First-principles data

KLaSiSe4 (space group P2_1) / r2SCAN+rVV10 / density 4.31 g/cm³ / energy above competing phases -43 meV/atom / cohesive energy 4.47 eV/atom
Si: silicon with 1 C, 1 O and 1 H added, in charge state −1, structure c2ef5d / our DFT code (PBEsol) / energy from the start -1.50 eV
SrZnOSe (space group P6_3mc) / r2SCAN, with faces that a learned potential relaxed and DFT didn't / formation energy of a 5 nm particle, from slabs that a learned potential relaxed and DFT didn't -1.862 eV per atom
La3YSb2(001) (space group P-4m2) / r2SCAN+rVV10 / surface energy 0.77 J/m²
Li2Mg2AlP3 (space group Imm2) / r2SCAN / formation energy -0.84 eV per atom
Rh/Ir(111) at +1% strain / RPBE / d-band centre -1.75 eV / lowest exchange energy with the second layer 0.11 eV
GaTeCl (space group Pnnm) / r2SCAN+rVV10, averaged at 300 K / mean hole mass 0.47 mₑ
Cu film grown at 450 K and 0.5 ML/s on the Pd(100) substrate strained by −2% / VASP (PBE) / terrace barrier 0.631 eV / descent barrier 0.490 eV / log10 of the islands per cm² 12.27 / seed left bare at 1 ML 0.698 % / atoms swapped into the seed 0.1 %
ZrGaSb(010) (space group Cmcm) / r2SCAN / surface energy 0.31 J/m²
Si with 40% Ge, doped with 10^19.63 cm⁻³ Ga, grown at 900 °C / HSE (25% exact exchange in Si, 33% in Ge) defect energies in mass action / log10 of the holes per cm³ 19.63 / supersaturation -0.256 eV
PbTeO3 (space group I4mm) / rev-vdW-DF2 / formation energy -1.06 eV per atom
antiperovskite K3OI / r2SCAN+rVV10 / volume 28.9 Å³ per atom; vs observed: volume 29.49 Å³/atom (diffraction)
Si with 2×10¹³ cm⁻³ B at +0.315% strain / VASP (PBEsol) (remark: the next with an even envelope) / splitting to the next level 21.2 meV
BaRu2Sb2 (space group I4/mmm) / r2SCAN+rVV10 / density 8.04 g/cm³ / energy above competing phases 58 meV/atom / cohesive energy 4.76 eV/atom / states at Fermi level 0.32 per eV per atom
KVO2(OH)2 (space group P2_12_12_1) / r2SCAN / formation energy -1.95 eV per atom
BaCa2Sb2 (space group Pnma) / HSE06 / calculated least direct gap 1.21 eV